* MoNbS8W2 in P-6m2, P incorporated on the S sublattice (site 1 of 4), substitution level 1/24: PBE+D3(BJ) energy of substitution 1.88 eV
* L21 FeRu2Si, (110) face, slab thickness = 4.2 Å: PBE N(E) within ~0.2 eV of EF 1.299 states/eV per atom, spin polarization near the Fermi level 20.93 %, max. atomic spin moment ms 2.985 Bohr magnetons
* GeSi5 in Imm2, (100) face, H-capped slab of thickness 3.9 Å: r²SCAN surface formation energy with respect to the bulk and H2 molecules 0.162 J/m²
* ordered Ge0.5Si0.5P in Cm: PBE+D3(BJ) lowest zone-center optical phonon frequency (negative if imaginary) 83.95 cm^-1
* BaNiS2 in P4/nmm, (100) face, slab thickness = 6.5 Å: PBEsol vacuum work function 3.97 eV
* In2Ga4Se3S3 in Cm: PET-OMAD-S+D3(BJ) (machine-learned potential) K0 38 GPa
* Br2Cs2I4Sn in I4/mmm: r²SCAN calculated band-gap energy 0.64 eV; vs lab value: Br2Cs2I4Sn (alloy, Fm-3m): band gap = 1.4 eV (film, from diffuse reflectance spectra)
* Cu2Ge2La in I4/mmm, Al incorporated on the Ge sublattice, x_Al = 25%: r²SCAN lattice parameter a 4.243 Å, lattice parameter c 10.12 Å, mean dopant–neighbour distance over the 5 closest atoms 2.478 Å, volumetric strain based on volume per atom 0.831 %
* AsGaInN in P3m1, (11-20) face, slab thickness = 3.7 Å: RPBE+D3 (remark: doubtful: it includes the strain energy of another functional's geometry) surface energy γ 0.21 J/m²
* InSbSe3 in R3m: rVV10 formation enthalpy -0.37 eV/atom
* N4SiSnZn2 in Pc: PET-OMat-S (machine-learned potential) K0 156 GPa
* ordered Sn0.25Si0.25Ge0.5 in R3m, neutral Ge interstitial, 28-atom simulation cell, with respect to the elemental phases: PW91 (remark: doubtful: it includes the strain energy of another functional's geometry) formation energy E_f 2.86 eV
* Ca2O4Sn in Pbam, (010) face, slab thickness = 9.7 Å: PBEsol VBM depth below vacuum 5.18 eV
* L12 Fe3Pd, (111) face, slab thickness = 4.3 Å: PBE surface energy γ 1.83 J/m²
* Hg4S4SeTe3Zn4 in P3m1: MACE-MPA-0 (machine-learned potential) isotropic shear modulus μ (Hill approximation) 16.84 GPa, E_VRH 45.04 GPa, elastic modulus C11 67.06 GPa, elastic modulus C12 35.33 GPa, elastic modulus C13 29.65 GPa, elastic modulus C33 94.24 GPa
* TiRh in P-6m2, (11-20) surface, 10.0 Å film: PBE calculated band-gap energy 0.00 eV; vs lab value: bulk TiRh (phase not stated): band gap = 0 eV (a metal, no gap)
* BeCd4Se2Te3 in Cm, (010) surface, 8.6 Å film: r²SCAN mean NN distance 2.534 Å, film thickness (nucleus to nucleus) 7.545 Å, smallest interatomic separation 2.138 Å
* Al3In3P2Sb4 in P3m1, neutral P monovacancy (next to 4 Al), 36-atom supercell: PBE (remark: doubtful) total spin moment ms of the cell 0.094 Bohr magnetons, max. atomic spin moment ms 0.005 Bohr magnetons
* AlTh2, thin film exposing the (101) face, approximately 9 Å thick: r²SCAN N(E) within ~0.2 eV of EF 1.090 states/eV per atom
* BiNbO4 in P2/c, (010) face, slab thickness = 5.7 Å: HSE06@PBE calculated band-gap energy 4.26 eV; vs lab value: bulk BiNbO4 (phase not stated): band gap = 2.6 eV
* Nb in Im-3m, (110) surface, 18.5 Å film: PBEsol mean NN distance 2.790 Å, film thickness (nucleus to nucleus) 16.00 Å, smallest interatomic separation 2.753 Å
* HfO2 in P42/nmc, (100) face, slab thickness = 5.4 Å: HSE06@PBE VBM depth below vacuum 6.02 eV
* Sb2SnTe4 in R-3m, free-standing 2D crystal, 1-layer slab: optB88-vdW calculated minimum direct energy gap 0.861 eV
* ordered CdSe0.5Te0.5 in R3m, Au incorporated on the Cd sublattice (next to 3 Se and 1 Te), substitution level 1/14: PBEsol (remark: doubtful) mean dopant–neighbour distance over the 4 closest atoms 2.635 Å
* PtSe2Te2V in Cm: PBE+D3(BJ) lattice parameter a 12.89 Å, unit-cell parameter b 3.716 Å, lattice parameter c 6.188 Å, volumetric mass density 8.384 g/cm3, mean NN distance 2.516 Å, lattice parameter β (conventional cell) 118.3 deg
* Fe3PtNi2 in Cmmm: PBE magnetic moment per atom 1.63 μB/atom
* ordered Cd0.5Zn0.5Te in R3m, (11-20) face, slab thickness = 9.0 Å: PBEsol+D3(BJ) (remark: doubtful: it includes the strain energy of another functional's geometry) surface energy γ 0.47 J/m²
* AsNbPTa in Pc: PET-MAD-S 1.6+D3(BJ) (machine-learned potential) isotropic shear modulus μ (Hill approximation) 103.3 GPa, E_VRH 257.8 GPa, isotropic Poisson ratio (VRH) 0.248
* AlGaN3Y in Cm: PBEsol CBM effective mass 0.23 m_e
* Ge3SSeTe in P3m1, neutral S antisite on the Te site, 24-atom simulation cell, with respect to the elemental phases: PET-OMAD-S (machine-learned potential) formation energy E_f -0.39 eV
* As3H5O10 in P-1: PBE0@PBE calculated band-gap energy 6.24 eV
* C2TaY in R-3m: PBE calculated band-gap energy 0.00 eV